Simulation summary

Compound; Symmetry; experiment; Functional; Result
Ta2Se; P63/mmc; -; r²SCAN+rVV10; "principal plasma energy ratio ħω_p,mid/ħω_p,max 0.72; flat-surface absorptance averaged over the solar spectrum 46 %; luminous transmittance in daylight (10 nm film) 26 %; −Re(ε)/Im(ε) at a wavelength of 633 nm 0.00; reflectance (633 nm) 45 %; 633 nm reflectivity contrast between light polarizations 5 points"
Ruddlesden-Popper Sr₂MnO₄; -; bulk modulus = 129 GPa (layered perovskite, quoted from earlier high-pressure experiment); r²SCAN; incompressibility 139 GPa